{"formula": "HgSSeZn", "sg": "No. 186", "xc": "Stillinger-Weber (force field)", "atomic volume [A^3/atom]": 24}
{"formula": "HfS6Zr2", "sg": "No. 162", "xc": "rev-vdW-DF2", "atomic volume [A^3/atom]": 22}
{"formula": "Ag3F2S", "sg": "No. 12", "xc": "SevenNet-0 (machine-learned potential)", "atomic volume [A^3/atom]": 17}
{"formula": "Al3IrNb2", "sg": "No. 194", "xc": "PBEsol", "atomic volume [A^3/atom]": 15}
{"formula": "scheelite-type calcium molybdenum oxide", "case": "-1% biaxial strain parallel to (001)", "xc": "optB86b-vdW+U", "atomic volume [A^3/atom]": 13, "observed": "unstrained CaMoO4 (I41/a): volume = 12.99 Å³/atom (298 K, diffraction)"}
{"formula": "ScAlRh2", "sg": "Immm", "xc": "SevenNet-l3i5 (machine-learned potential)", "atomic volume [A^3/atom]": 15}
{"formula": "ZnO", "sg": "R3m", "xc": "HSE06", "atomic volume [A^3/atom]": 12, "observed": "ZnO (P63mc): volume = 11.90 Å³/atom (298 K, diffraction)"}
{"formula": "perovskite potassium trifluoromagnesate", "xc": "PBEsol", "atomic volume [A^3/atom]": 13, "observed": "volume = 12.67 Å³/atom (diffraction)"}
{"formula": "ScSe2Y", "sg": "No. 123", "xc": "HISS+SOC", "atomic volume [A^3/atom]": 22}
{"formula": "Mg3O8Sb2", "sg": "No. 166", "xc": "r2SCAN+D3(BJ)", "atomic volume [A^3/atom]": 12}
{"formula": "AlGaN4Sc2", "sg": "No. 123", "xc": "PET-MAD-S 1.6 (machine-learned potential)", "atomic volume [A^3/atom]": 10}
{"formula": "GaLaZn", "sg": "No. 44", "xc": "N12", "atomic volume [A^3/atom]": 22}
{"formula": "Nb2Si2Ti", "sg": "No. 127", "xc": "LDA", "atomic volume [A^3/atom]": 15}
{"formula": "lead niobate", "sg": "No. 12", "xc": "AM05", "atomic volume [A^3/atom]": 15, "observed": "PbNb2O6 (R3m): volume = 13.62 Å³/atom (diffraction)"}
{"formula": "perfluoromethane phase II", "case": "4 GPa", "xc": "PET-OMAD-S+D3(BJ) (machine-learned potential)", "atomic volume [A^3/atom]": 10, "observed": "CF4 (C2/c) at ambient pressure: volume = 13.28 Å³/atom (diffraction)"}
{"formula": "AgLuO2", "sg": "No. 194", "xc": "SevenNet-l3i5 (machine-learned potential)", "atomic volume [A^3/atom]": 16}